Computed values

HSE06 run on In5AlAs2Sb4 (Pmm2, orthorhombic) finished: electronic density of states near the Fermi level (within about 0.4 eV) = 0.350 states/eV per atom
PBEsol run on Ti3WIr2, slab model of the (110) surface, ≈9-Å-thick layer, film plane {110} in the underlying cubic frame, outermost Ir exchanged for Co finished: WF = 4.34 eV
r2SCAN+rVV10 run on Co6Hf2ZrSi6 (Fmmm, orthorhombic) finished: electronic density of states near the Fermi level (within about 0.4 eV) = 0.479 states/eV per atom
r2SCAN+D3(BJ) run on zirconium diselenide (ZrSe2) (P-6m2, hexagonal), atomically thin sheet, 5 monolayers finished: electron affinity = 5.56 eV; vs lab value: ZrSe2 (P-3m1): electron affinity 5.02 eV ((001) face, photoemission threshold minus known band gap)
OFR2 run on Ge2Si (P-3m1, trigonal), neutral lithium interstitial (Li_i), 24-atom cell, Ge-rich growth conditions (remark: doubtful: it includes the strain energy of another functional's geometry) finished: E_form = 0.30 eV
PBEsol run on MoRu4Al3 (I4/mmm, tetragonal), (100) slab, 6.4 Å thick film finished: WF = 4.93 eV
vdW-DF-cx run on Al5P3AsSb (R3m, rhombohedral), germanium incorporated on the arsenic sublattice (Ge_As), 1 in every 4 substituted (remark: doubtful: the moment doesn't fit the electron count, so bands are partly filled on this k-mesh) finished: net μ_spin per cell = 0.556 μB, maximum atom-resolved spin moment = 0.046 μB
SevenNet-l3i5 (machine-learned potential) run on Sr4NbSb3O14 (Cm, monoclinic) (remark: doubtful: the cell and its end members may not have kept one structure) finished: excess enthalpy over a mechanical mixture of Cmc21 Sr2Nb2O7 and Cmc21 Sr2Sb2O7 = -4.839 meV per atom
PBEsol run on Pd2B (Pnnm, orthorhombic), (110) slab, 10.4 Å thick film finished: WF = 4.51 eV
MS-PBEl run on AgMnSnSe4 (Imma, orthorhombic), neutral native tin interstitial (Sn_i), supercell size: 28 atoms, reference: pure elements (remark: doubtful: it includes the strain energy of another functional's geometry) finished: E_form = 0.19 eV
r2SCAN run on Sr4TaSbN2O6 (Amm2, orthorhombic) finished: volume per atom = 14.8 Å³/atom
PET-OMat-S (machine-learned potential) run on MnFe2Ni4Ga (Amm2, orthorhombic) (remark: doubtful: the cell and its end members may not have kept one structure) finished: excess enthalpy over a mechanical mixture of P-6m2 MnFe6Ga and P-6m2 MnNi6Ga = -1.414 meV per atom